Computed values

K$_{2}$TlTaSe$_{4}$ (No. 121) by DFT-PBEsol (remark: without LO-TO splitting) → highest zone-center phonon frequency 270 cm⁻¹
K2NaInI4 (P2/m), -0.75% uniaxial strain along [010] by DFT-r2SCAN (remark: without LO-TO splitting) → highest zone-center phonon frequency 131 cm⁻¹
NiAu$_{4}$Ag (No. 123), +4.5% shear strain between [100] and [001] by EAM (force field) (remark: without LO-TO splitting) → highest zone-center phonon frequency 197 cm⁻¹
Ba$_{2}$LaTaS$_{6}$ (No. 148) by DFT-HSE06 (remark: without LO-TO splitting) → highest zone-center phonon frequency 426 cm⁻¹
Mn$_{2}$P (No. 129) by DFT-r2SCAN (remark: not the ground state; without LO-TO splitting) → highest zone-center phonon frequency 418 cm⁻¹
WMnMoAl (No. 216) by DFT-HSE06 (remark: without LO-TO splitting) → highest zone-center phonon frequency 312 cm⁻¹
MgS (No. 156) by DFT-PBEsol (remark: without LO-TO splitting) → highest zone-center phonon frequency 405 cm⁻¹ [experimental value: MgS (Fm-3m): highest zone-centre phonon = 240 cm⁻¹ (infrared spectroscopy)]
AlNb4 (I4/m), on the lattice of AlW4 by PET-MAD-S 1.6 (machine-learned potential) (remark: without LO-TO splitting) → highest zone-center phonon frequency 336 cm⁻¹
InMnVF$_{6}$ (No. 149) by DFT-r2SCAN (remark: without LO-TO splitting) → highest zone-center phonon frequency 493 cm⁻¹
alpha-TeO$_{2}$ (No. 92), -3% biaxial strain in the (110) plane, other dimensions held by DFT-PBEsol (remark: without LO-TO splitting) → highest zone-center phonon frequency 721 cm⁻¹ [experimental value: unstrained TeO2 (P43212): highest zone-centre phonon = 786 cm⁻¹ (single crystal, 85 K, Raman scattering)]
Sr2Cu2NiO2Se2 (I4/mmm) by DFT-r2SCAN (remark: without LO-TO splitting) → highest zone-center phonon frequency 518 cm⁻¹
Al$_{4}$PAsSb$_{2}$ (No. 160), +3.6% shear strain between [1-100] and [11-20] by DFT-PBEsol (remark: without LO-TO splitting) → highest zone-center phonon frequency 415 cm⁻¹
Sc$_{8}$Zr$_{2}$ZnHg (No. 139), -2% uniaxial strain along [110] by DFT-PBEsol (remark: without LO-TO splitting) → highest zone-center phonon frequency 236 cm⁻¹
ScAgCd2 (Fm-3m), +0.8% biaxial strain in the (111) plane by HSEsol (remark: without LO-TO splitting) → highest zone-center phonon frequency 219 cm⁻¹
ScWF$_{6}$ (No. 225) by DFT-r2SCAN (remark: without LO-TO splitting) → highest zone-center phonon frequency 591 cm⁻¹
CuGePTe (No. 160) by HSEsol (remark: without LO-TO splitting) → highest zone-center phonon frequency 362 cm⁻¹
Cs$_{2}$BiOF$_{5}$ (No. 107), on the lattice of Cs2VOF5 by DFT-r2SCAN (remark: without LO-TO splitting) → highest zone-center phonon frequency 695 cm⁻¹
Cd5HgSe4Te2 (P3m1), +4.5% uniaxial strain along [11-20] by Stillinger-Weber (force field) (remark: without LO-TO splitting) → highest zone-center phonon frequency 246 cm⁻¹
Cs2Al2Sb2S (C2/m) by DFT-r2SCAN (remark: without LO-TO splitting) → highest zone-center phonon frequency 387 cm⁻¹
Pd$_{2}$Cu$_{3}$In$_{3}$ (No. 189), on the lattice of Pd2Au3In3 by DFT-r2SCAN (remark: without LO-TO splitting) → highest zone-center phonon frequency 153 cm⁻¹
AgBSe$_{2}$ (No. 122) by DFT-r2SCAN (remark: without LO-TO splitting) → highest zone-center phonon frequency 578 cm⁻¹
InGa$_{4}$P$_{3}$As$_{2}$ (No. 160), +1% uniaxial strain along [11-20] by SevenNet-0+D3(BJ) (machine-learned potential) (remark: without LO-TO splitting) → highest zone-center phonon frequency 356 cm⁻¹
Lu$_{2}$C$_{3}$N$_{6}$ (No. 155), +1.5% biaxial strain in the (10-10) plane by DFT-PBEsol (remark: without LO-TO splitting) → highest zone-center phonon frequency 2053 cm⁻¹ [experimental value: unstrained Lu2C3N6 (R-3c): highest zone-centre phonon = 2080 cm⁻¹ (infrared)]
CoFe$_{8}$ (No. 139) by DFT-r2SCAN (remark: without LO-TO splitting) → highest zone-center phonon frequency 311 cm⁻¹
In$_{3}$AlNSb$_{3}$ (No. 38), +3% shear strain between [010] and [001] by PET-OMAD-S (machine-learned potential) (remark: without LO-TO splitting) → highest zone-center phonon frequency 447 cm⁻¹
Ti$_{2}$WMoC$_{4}$ (No. 10) by PET-MAD-S 1.6 (machine-learned potential) (remark: without LO-TO splitting) → highest zone-center phonon frequency 679 cm⁻¹
Ag$_{4}$Si (No. 121) by DFT-PBEsol (remark: without LO-TO splitting) → highest zone-center phonon frequency 346 cm⁻¹
LiTlS (No. 156) by DFT-PBEsol (remark: without LO-TO splitting) → highest zone-center phonon frequency 373 cm⁻¹
Mg$_{4}$Zn$_{3}$Ga (No. 123) by DFT-PBEsol (remark: without LO-TO splitting) → highest zone-center phonon frequency 235 cm⁻¹
CdTlAs3O6 (R3) by HSE03 (remark: without LO-TO splitting) → highest zone-center phonon frequency 831 cm⁻¹
MoSi2-type Cr$_{2}$Al by DFT-r2SCAN (remark: without LO-TO splitting) → highest zone-center phonon frequency 404 cm⁻¹
CsBrF2 (P63/mmc) by DFT-HSE06 (remark: without LO-TO splitting) → highest zone-center phonon frequency 504 cm⁻¹